{"compound": "PbSiN2", "space_group": "I-42d, tetragonal", "method": "hybrid DFT (HSE06)", "volume [Å³/atom]": 13}
{"compound": "LiCu3", "space_group": "Pm-3m, cubic", "method": "DFT (r2SCAN)", "volume [Å³/atom]": 12}
{"compound": "YHfNO2", "space_group": "I212121, orthorhombic", "system": "under 10 GPa", "method": "DFT (r2SCAN)", "volume [Å³/atom]": 12}
{"compound": "W2P3", "space_group": "C2/m", "method": "DFT-PBEsol", "volume [Å³/atom]": 15}
{"compound": "La3Ga5SnO14", "space_group": "P321, trigonal", "system": "biaxially strained by -1% in the (0001) plane", "method": "DFT (r2SCAN)", "volume [Å³/atom]": 13, "lab value": "unstrained La3Ga5SnO14 (P321): volume 13.19 Å³/atom (diffraction)"}
{"compound": "CuAgSn", "space_group": "R-3m, rhombohedral", "method": "DFT-PBEsol", "volume [Å³/atom]": 19}
{"compound": "C2N2O3", "space_group": "Pnma, orthorhombic", "method": "r2SCAN+D3(BJ)", "volume [Å³/atom]": 14}
{"compound": "C18H10Cl2As2O4", "space_group": "P21/c, monoclinic", "method": "r2SCAN+D3(BJ)", "volume [Å³/atom]": 11}
{"compound": "IrCo4Ni3", "space_group": "P3m1", "method": "DFT (r2SCAN)", "volume [Å³/atom]": 11}
{"compound": "SrCd2Pt", "space_group": "Cmcm", "method": "DFT (LDA)", "volume [Å³/atom]": 22}
{"compound": "Mg3Zn3S4Te2", "space_group": "P3m1, trigonal", "method": "hybrid DFT (HSE06)", "volume [Å³/atom]": 24}
{"compound": "MoGa2SbO8", "space_group": "Cmmm, orthorhombic", "method": "DFT (r2SCAN)", "remark": "not the ground state", "volume [Å³/atom]": 11}
{"compound": "CrTiTaC3", "space_group": "Imm2, orthorhombic", "method": "SevenNet-0 (machine-learned potential)", "volume [Å³/atom]": 10}
{"compound": "B13C2", "space_group": "R-3m, rhombohedral", "method": "BEEF-vdW", "volume [Å³/atom]": 7}
{"compound": "TiTa", "space_group": "Pmmn, orthorhombic", "method": "HISS+SOC", "volume [Å³/atom]": 18}
{"compound": "VNbO5", "space_group": "P4/nmm, tetragonal", "method": "r2SCAN+D3(BJ)", "volume [Å³/atom]": 13}
{"compound": "Zn4As", "space_group": "Pm-3m, cubic", "method": "DFT (r2SCAN)", "volume [Å³/atom]": 23}
{"compound": "Sc3FeGa3Ge2", "space_group": "P-62m, hexagonal", "system": "biaxially strained by +2% in the (10-10) plane", "method": "DFT-PBEsol", "volume [Å³/atom]": 17}
{"compound": "Ru7Ni", "space_group": "Fm-3m", "method": "SCAN+rVV10", "volume [Å³/atom]": 13}
{"compound": "Ba3Fe2SnO9", "space_group": "P-3m1, trigonal", "method": "DFT (r2SCAN)", "volume [Å³/atom]": 13}
{"compound": "Sr4MgZn3", "space_group": "I4/mmm", "method": "PET-OMAD-S (machine-learned potential)", "volume [Å³/atom]": 29}
{"compound": "ZnTe", "space_group": "P63/mmc, hexagonal", "system": "under 4 GPa", "method": "vdW-DF2", "volume [Å³/atom]": 30, "lab value": "ZnTe (F-43m) at ambient pressure: volume 28.08 Å³/atom (diffraction)"}
{"compound": "Pd4Cd3", "space_group": "R-3, rhombohedral", "method": "DFT (r2SCAN)", "volume [Å³/atom]": 17}
{"compound": "Li7Cu", "space_group": "Pmmm, orthorhombic", "method": "DFT (r2SCAN)", "volume [Å³/atom]": 18}
{"compound": "Zr2TiV6Mn3", "space_group": "Immm", "system": "-0.5% uniaxial strain along [001]", "method": "MACE-MPA-0 (machine-learned potential)", "volume [Å³/atom]": 14}
{"compound": "Ru4CoNi3", "space_group": "Imm2, orthorhombic", "system": "under 20 GPa", "method": "PET-OMat-S (machine-learned potential)", "volume [Å³/atom]": 12}
{"compound": "KHCl2", "space_group": "P21/m, monoclinic", "method": "rev-vdW-DF2", "remark": "doubtful", "volume [Å³/atom]": 25}
{"compound": "Nb6FeSb2", "space_group": "P-62m, hexagonal", "method": "DFT-PBEsol", "volume [Å³/atom]": 18}
{"compound": "Al5N3PAs", "space_group": "R3m", "system": "at 10 GPa", "method": "DFT (r2SCAN)", "remark": "doubtful: the cell's symmetry or starting geometry may have kept it from a lower structure", "volume [Å³/atom]": 13}
{"compound": "Hg3BeS2Se2", "space_group": "Cmm2, orthorhombic", "method": "DFT (r2SCAN)", "volume [Å³/atom]": 24}
{"compound": "Zr3Bi2Ga", "space_group": "Cmcm, orthorhombic", "method": "PET-OMAD-S (machine-learned potential)", "volume [Å³/atom]": 23}
{"compound": "2H-SrNiO3", "system": "biaxially strained by +1.6% in the (11-20) plane", "method": "DFT (r2SCAN)", "volume [Å³/atom]": 12}